Within MACE-MPA-0 (machine-learned potential), WMoO₆ in P4mm is found to have a volume per atom of 15 Å3/atom.

Within DFT-PBE, Ge₅S₂Se₃ in R-3m is found to have a volume per atom of 22 Å3/atom.

Within MACE-MPA-0 (machine-learned potential), Hf2GeSiO8 in Pm is found to have a volume per atom of 11 Å3/atom.

Within PET-MAD-S 1.6+D3(BJ) (machine-learned potential), Zr₄CAs₄ in I4/mmm (at 0.5 GPa) is found to have a volume per atom of 26 Å3/atom.

Within PET-OMat-S (machine-learned potential), parascandolaite (KMgF₃) is found to have a volume per atom of 13 Å3/atom. In experiments on it, the volume is 12.67 Å³/atom (diffraction).

Ca₂NbSnO₆ in I4/m (at 5 GPa) was studied in PET-MAD-S 1.6 (machine-learned potential), where its volume per atom equals 12 Å3/atom.

Ir3Ge7-type Mo₃Sb₇ (+1% uniaxial strain along [111]) was studied in DFT-PBEsol, where its volume per atom equals 22 Å3/atom.

Ta₂Nb₃N₅ in R-3m was studied in LAK, where its volume per atom equals 11 Å3/atom.

Within PBE+D3(BJ), HfPtSe2Te2 in P2/m (at 4 GPa) is found to have a volume per atom of 23 Å3/atom.

Li₆CSe in P-6m2 (at 6 GPa) was studied in PET-OMAD-S (machine-learned potential), where its volume per atom equals 11 Å3/atom.

W₅Mo₂N₇ in P-6m2 (at 2 GPa) was studied in DFT-PBEsol, where its volume per atom equals 10 Å3/atom.

GaAl₂F₉ in P4/mmm (-1% uniaxial strain along [110]) was studied in SevenNet-l3i5 (machine-learned potential), where its volume per atom equals 13 Å3/atom.